DFT results

| crystal | symmetry | case | method | computed band gap [eV] | experiment |
|---|---|---|---|---|---|
| AlB4N5 | R3m | - | GFN1-xTB (tight binding) | 1.1 | - |
| SnSSe | Cm | Cm order with 42% unlike pairs | PBE0 | 2.0 | SnSSe (alloy, P-3m1): band gap = 1.59 eV (nanostructure, diffuse reflectance) |
| Ga2PAs | Cm | - | GW (G₀W₀@PBE) | 1.9 | GaP0.5As0.5 (alloy, F-43m): band gap = 2.05 eV |
| SrCaFe2O6 | P4/mmm | - | revPBE | 0.0 | - |
| Al4PAs3 | P-43m | +2% uniaxial strain along [001], other dimensions held | HSE06@PBE | 2.0 | - |
| Li2TaNbO6 | R-3 | -0.5% uniaxial strain along [11-20] | HSE06@PBE | 4.8 | - |
| Mo2GeSi3 | Amm2 | - | DFT-LDA | 0.0 | - |
| Cs3YI3Br3 | R3m | at 1 GPa | DFT (PBE) | 3.7 | - |
| wurtzite aluminium nitride | - | - | DFT (r2SCAN) | 4.9 | band gap = 6.1 eV (wurtzite, single crystal, 1.7 K, optical reflectance plus estimated exciton binding energy) |
| lithium fluoride | F-43m | - | hybrid DFT (HSE06) | 10.3 | LiF (Fm-3m): band gap = 14.2 eV |
| InAlSb2 | P-4m2 | -2.25% biaxial strain in the (001) plane, other dimensions held | HSE06@PBE | 1.2 | - |
| HgZn2SeTe2 | P3m1 | +4.5% biaxial strain in the (10-10) plane, other dimensions held | rSCAN | 0.2 | - |
| In2GaAlN4 | Cm | +2.4% biaxial strain in the (001) plane | vdW-DF-cx | 0.7 | - |
| YSc5N6 | Pmmm | -2% biaxial strain in the (001) plane | DFT-LDA | 0.0 | - |
| NiAs-type manganese monoantimonide | P63/mmc | spins alternating (0001) planes | DFT (PBEsol) | 0.0 | - |
| VGe3 | Pm-3n | +0.8% uniaxial strain along [111] | SCAN | 0.0 | - |